Simulation summary

PET-OMAD-S (machine-learned potential) run on Si6VW2 (C222) finished: average volume per atom = 13.0 Å3/atom
DFT (r2SCAN) run on MgZn2O3 (P-3m1) finished: average volume per atom = 9.6 Å3/atom
MACE-MPA-0+D3(BJ) (machine-learned potential) run on ordered In0.875Ga0.125Se (Cm) finished: average volume per atom = 29.4 Å3/atom
DFT (PBEsol) run on Cu8Ga3InSc2Ti2 (I4/mmm) finished: average volume per atom = 14.7 Å3/atom
DFT (r2SCAN) run on CsCl-type InLa finished: average volume per atom = 31.0 Å3/atom
DFT (PBEsol) run on Cd6S2Se3Te (P31m) finished: average volume per atom = 27.8 Å3/atom
DFT (PBEsol) run on Ni2Si (I4/mmm) finished: average volume per atom = 12.1 Å3/atom [experimental value: Ni2Si (P63/mmc): volume = 10.51 Å³/atom (diffraction)]
DFT (r2SCAN) run on Al4MnPd2 (C2/m) finished: average volume per atom = 15.4 Å3/atom
MACE-MPA-0 (machine-learned potential) run on Ni2ScYZn (Imm2) finished: average volume per atom = 17.4 Å3/atom
r²SCAN+D3(BJ) run on TaNbAgF12 (P1) finished: average volume per atom = 14.0 Å3/atom
MACE-MPA-0 (machine-learned potential) run on La4Pd3PtSi4 (C2) finished: average volume per atom = 22.7 Å3/atom
DFT (PBEsol) run on CaSc4Ga5 (P4/mmm) finished: average volume per atom = 19.1 Å3/atom
r²SCAN+D3(BJ) run on Mo3S10Ta2 (Cm) finished: average volume per atom = 18.3 Å3/atom
DFT (PBEsol) run on AlInScTe4 (Imma) finished: average volume per atom = 30.4 Å3/atom
DFT (PBEsol) run on AsHf4Ni2P (P-1) finished: average volume per atom = 16.2 Å3/atom
N12 run on AlFe4Hf4In3Ir2Rh2 (Fmm2) finished: average volume per atom = 15.2 Å3/atom